{"formula": "Mg2Cd3Se3Te2", "sg": "R3m", "case": "(11-20) surface, 4.4 Å film", "xc": "r2SCAN", "EA [eV]": 3.33}
{"formula": "Zr3N2", "sg": "Immm", "case": "neutral Zr vacancy (site 1 of 2), 35-atom cell, Zr-rich", "xc": "HSE06", "remark": "doubtful: it includes the strain energy of another functional's geometry", "energy of formation [eV]": 4.01}
{"formula": "Br6InSnV", "sg": "P312, no. 149", "case": "chlorine incorporated on the bromine sublattice, 1 out of 18", "xc": "r2SCAN", "net spin magnetisation per cell [Bohr magnetons]": 6, "max. atomic spin moment ms [Bohr magnetons]": 2.305}
{"formula": "CoCu3", "sg": "C2/m", "case": "(010) surface, 4.9 Å film", "xc": "HSE06", "density of states N(E) averaged over approximately EF ± 0.2 eV [states/eV per atom]": 0.338, "max. atomic spin moment ms [Bohr magnetons]": 2.021}
{"formula": "KRh2As2", "sg": "I4/mmm", "case": "(100) surface, 7.9 Å film", "xc": "PBEsol", "vacuum work function [eV]": 4.13}
{"formula": "Pd5Rh (110)", "sg": "P4/mmm, no. 123", "case": "5.8 Å thick", "xc": "HSE06", "remark": "doubtful: it includes the strain energy of another functional's geometry", "surface energy [J/m2]": 1.64}
{"formula": "B2FeW2", "sg": "P4/mbm, no. 127", "case": "nickel incorporated on the iron sublattice, 1 out of 6", "xc": "r²SCAN+rVV10", "substitutional energy [eV]": 0.00}
{"formula": "Ag9LaZn3", "sg": "P-1, no. 2", "case": "magnesium incorporated on the silver sublattice (10-fold site), 1 out of 18", "xc": "r2SCAN", "density of states N(E) averaged over approximately EF ± 0.4 eV [states/eV per atom]": 0.389}
{"formula": "AlGa2In2Sb5 (100)", "sg": "I-4m2, no. 119", "case": "6.7 Å thick", "xc": "HSE06", "theoretical Eg^dir [eV]": 0.778}
{"formula": "chalcopyrite CdSnP2", "sg": "I-42d", "case": "Co substituting for Cd, 1 in 8", "xc": "LDA", "theoretical energy of the lowest unoccupied state relative to the highest occupied state [eV]": 0.000}
{"formula": "Al2Au2Sc3Zn2", "sg": "Cm, no. 8", "xc": "LDA (VWN)", "density of states N(E) averaged over approximately EF ± 0.4 eV [states/eV per atom]": 0.640}
{"formula": "InPt2Sr2 (100)", "sg": "C2/c, no. 15", "case": "9.9 Å thick", "xc": "MACE-MPA-0 (machine-learned potential)", "surface energy [J/m2]": 0.67}
{"formula": "N2TaY (010)", "sg": "Pnma, no. 62", "case": "4.8 Å thick", "xc": "HSE12s+SOC", "vacuum work function [eV]": 3.41}
{"formula": "Sr3Bi2", "sg": "P-3m1", "case": "(11-20) surface, 14.1 Å film", "xc": "HSEsol", "theoretical VBM–CBM gap [eV]": 0.50}
{"formula": "CaLa", "sg": "P4/nmm, no. 129", "xc": "WC", "remark": "doubtful: it includes the strain energy of another functional's geometry", "formation energy per atom [eV per atom]": 0.04}
{"formula": "ordered ZnS0.4Se0.6", "sg": "Cm, no. 8", "case": "iron incorporated on the zinc sublattice (site 3 of 3), 1 out of 15", "xc": "HSE06", "remark": "doubtful: the cell isn't fully relaxed", "theoretical widest band gap in the vicinity of the Fermi level [eV]": 2.468, "theoretical energy of the lowest unoccupied state relative to the highest occupied state [eV]": 2.468, "net spin magnetisation per cell [Bohr magnetons]": 4, "max. atomic spin moment ms [Bohr magnetons]": 3.552, "measured": "ZnS0.4Se0.6 (alloy, F-43m): band gap 2.83 eV (film, optical transmittance)"}